Calculated properties

When lithium metavanadate (LiVO<sub>3</sub>) (space group R3c) is calculated with r2SCAN, the crystallographic density D<sub>x</sub> is 3.73 g/cm3 and the cohesive energy per atom is 5.46 eV atom⁻¹. In experiments on LiVO3 (monoclinic, C2/c), the density is 3.0005 g/cm³. We ran optB86b-vdW on MoReO2Br4 (space group Cm) and found that its crystallographic density D<sub>x</sub> is 6.19 g/cm3 and its N(E<sub>F</sub>) is 0.341 per eV per atom. We ran HSE06 with spin-orbit coupling on GaH<sub>2</sub>Br<sub>5</sub> (space group P1) and found that its HSE06 single-axis weight of the spin polarisation at the bottom of the conduction band is 95 %, its HSE06 spin-splitting energy ΔE at the CBM is 0.000 meV, its HSE06+SOC band gap is 4.61 eV, its fraction of the valence-band-edge spin texture along a single axis (HSE06) is 74 %, its valence-band-edge spin splitting calculated with HSE06 is 3 meV and its Rashba spin-orbit coupling parameter at the bottom of the conduction band in HSE06 is 0.06 eV Å. When the strontium rhodium boride SrRh<sub>3</sub>B<sub>2</sub> (space group P6/mmm) is calculated with r2SCAN, the ρ<sub>ph</sub>(300 K) along the most conductive axis is 9.05 μΩ cm, the electrical resistivity anisotropy ratio (max/min) is 1.64, the electrical resistivity due to phonon scattering at 77 K, calculated with Ziman's formula and the r2SCAN functional is 1.35 μΩ cm, the phonon-limited (1/ρ)(dρ/dT) at T = 300 K from r2SCAN is 0.43 % per K, the τ<sub>Drude</sub> (300 K, r2SCAN) is 30.0 fs and the r2SCAN plasma frequency is 3.65 eV. When Ti<sub>2</sub>SiC (space group P6<sub>3</sub>/mmc) is calculated with PBEsol, the electrical resistivity of a square nanowire 8 nm wide at 300 K is 22.4 μΩ cm. When the titanium niobium carbide TiNbC (space group R3m) is calculated with r2SCAN, the crystallographic density D<sub>x</sub> is 6.19 g/cm3, the energy above the lowest-energy combination of other phases is 84 meV/atom, the cohesive energy per atom is 6.86 eV atom⁻¹ and the N(E<sub>F</sub>) is 0.68 per eV per atom. We ran r2SCAN on the sodium lithium palladium sulfide NaLiPdS<sub>2</sub> (space group Imm2) and found that its hole effective mass in the heaviest direction is 4.13 m0, its vertical energy spacing from the valence band edge to the next band below is 1.63 eV, its smallest direct gap between the first and second conduction bands near the band edge is 2.83 eV, its minimum energy spacing between the highest and second-highest valence bands near the band edge is 1.10 eV, its magnitude of the exchange splitting of the conduction band edge is 0.00 eV and its depth of the highest opposite-spin valence state below the valence band maximum is 0.00 eV. We ran r2SCAN on the gold gallium oxide AuGaO<sub>3</sub> (space group Pmma) and found that its high-frequency relative permittivity is 5.58. We ran r2SCAN on zinc hydride (ZnH<sub>2</sub>) (space group I-42d) and found that its cell volume per atom is 12.0 Å3/atom. When ordered Ba<sub>0.5</sub>Sr<sub>0.5</sub>Cd (space group Fm-3m) is calculated with PBE, the net spin moment is 0.00 Bohr magnetons per atom. We ran r2SCAN on the barium calcium titanium oxide BaCaTi<sub>2</sub>O<sub>6</sub> (space group R3) and found that its net spin moment is 0.00 Bohr magnetons per atom. When Cd2GeO4 (space group I4/mmm) is calculated with a calculation of effective masses (r2SCAN on HSE06's structure, without spin-orbit coupling), the smallest principal effective mass of holes is 2.54 m0, the hole effective mass in the heaviest direction is 3.38 m0, the vertical energy spacing from the valence band edge to the next band below is 0.24 eV, the minimum interband spacing to the next-higher band over near-edge electron states is 2.97 eV and the minimum energy spacing between the highest and second-highest valence bands near the band edge is 0.00 eV. We ran PET-MAD, in a cluster expansion on structures that the potential relaxed and DFT didn't on SrMg<sub>4</sub>Zn intermetallic (space group Cmcm) (pair: Mg Zn) and found that its cluster-expansion antisite content at 1000 K based on a machine-learning force field is 11.7 % and its cluster-expansion ordering energy based on a machine-learned interatomic potential is 58 meV/atom. We ran r2SCAN+rVV10 on the lithium tantalum sulfide Li<sub>3</sub>TaS<sub>4</sub> (space group P-43m) and found that its cell volume per atom is 27.0 Å3/atom. When BaAg<sub>2</sub>GeS<sub>4</sub> (space group I-42m) is calculated with HSE06, the calculated band gap is 1.65 eV. Measurements on it find a band gap of 2.02 eV (powder, UV-Vis-NIR diffuse reflectance). We ran PET-OMat, quasi-harmonic to first order (on a structure that the potential relaxed and DFT didn't) on PaRe<sub>2</sub> intermetallic (space group I4<sub>1</sub>/amd) and found that its orientationally averaged coefficient of linear thermal expansion α at 300 K from a machine-learned interatomic potential is 3.6 ×10⁻⁶ K⁻¹, its MLIP-predicted mode-averaged Gruneisen parameter at T = 300 K is 1.10, its α<sub>a</sub>(300 K) from a machine-learned interatomic potential is -16.7 ×10⁻⁶ K⁻¹, its coefficient of thermal expansion in the b direction at 300 K calculated with a machine learning interatomic potential is -16.7 ×10⁻⁶ K⁻¹ and its thermal expansion coefficient along the c axis at 300 K from a machine-learned potential is 44.3 ×10⁻⁶ K⁻¹. We ran r2SCAN+rVV10 on the mercury aluminum sulfide HgAlS<sub>2</sub> (space group P-1) (remark: without LO-TO splitting) and found that its highest Γ-point phonon frequency is 510 cm^-1. We ran r2SCAN+rVV10 on LaBiNb2O8 (space group C2) and found that its ΔE<sub>f</sub> is -2.85 eV atom⁻¹. We ran r2SCAN's bands fitted to HSE06's (with spin-orbit coupling) on the zinc beryllium sulfide ZnBe<sub>4</sub>S<sub>5</sub> (space group Cm) (temperature: 300, bands: hse06, carriers: holes, doping: 19) and found that its input bandgap (HSE06+SOC) is 3.94 eV. When chalcopyrite magnesium silicon arsenide is calculated with an optimally tuned hybrid (PBE-based), the tuned amount of Fock exchange in the short range is 28.6 % and the second central moment of the Wannier function used in the tuning procedure is 3.23 Å². When the lanthanum copper silicide LaCu<sub>2</sub>Si<sub>2</sub> (space group I4/mmm) is calculated with isotropic Eliashberg theory in r2SCAN, the superconducting transition temperature from isotropic Eliashberg theory is 0.0 K. We ran a learned potential, quasi-harmonic to first order, on a structure that the potential relaxed and DFT didn't on Sc2Nb3Sn3B (space group P63/mcm) and found that its orientationally averaged coefficient of linear thermal expansion α at 300 K from a machine-learned interatomic potential is 11.7 ×10⁻⁶ K⁻¹, its MLIP-predicted mode-averaged Gruneisen parameter at T = 300 K is 1.99, its (∂P/∂T)_V at 300 K from a machine-learned interatomic potential is 4.10 MPa/K, its α<sub>a</sub>(300 K) from a machine-learned interatomic potential is 5.9 ×10⁻⁶ K⁻¹, its coefficient of thermal expansion in the b direction at 300 K calculated with a machine learning interatomic potential is 5.9 ×10⁻⁶ K⁻¹ and its thermal expansion coefficient along the c axis at 300 K from a machine-learned potential is 23.1 ×10⁻⁶ K⁻¹. When Li2AgSb (space group F-43m) is calculated with r2SCAN, the effective mass of electrons is 0.15 m0. We ran r2SCAN on NaInO2 (space group R-3m) and found that its total (electronic + ionic) dielectric constant is 9.8.